Computed values

formula; symmetry; case; method; remark; mean atomic volume [A^3/atom]; observed
Ga2In3MgO8; Imm2; -; HSE06; -; 12; -
Al4Cu2IrRu; Cmm2; -; PET-OMat-S (machine-learned potential); -; 14; -
AlBaIn; I4/mmm; -; optB88-vdW; -; 32; -
CdO4Zn3; P-4m2; -0.5% strain applied along the [001] axis; PBEsol; -; 13; -
CuInPd4; P3m1; -; SevenNet-0 (machine-learned potential); -; 16; -
GaAl4AsSb4; R3m; -; r2SCANh; -; 28; -
PtRh; R-3m; -; optB88-vdW; -; 15; -
BCr; Cmcm; -; r2SCAN; -; 8; volume = 8.50 Å³/atom (diffraction)
As5B2Ga3; Imm2; -; PET-OMat-S+D3(BJ) (machine-learned potential); -; 19; -
In3GaBi4; P-4m2; -; r2SCAN+SOC; -; 37; -
As4CdGa2Sn; I-42m; -; r2SCAN; -; 25; -
AlCdCuS3; Cm; -; r2SCAN; -; 20; -
Sn2TaNbO7; Cm; -; PET-MAD-S 1.6 (machine-learned potential); -; 14; -
IrIn6; P4/mmm; -1.5% biaxial strain in the (110) plane; HISS; -; 23; -
Ge4S2SnTe3; Cm; -; r2SCAN-L; doubtful: it relaxed to a cell whose proportions differ from the given one's by over 8%; 27; -
IrTiZn2; P4/mmm; -; PET-OMAD-S (machine-learned potential); -; 14; -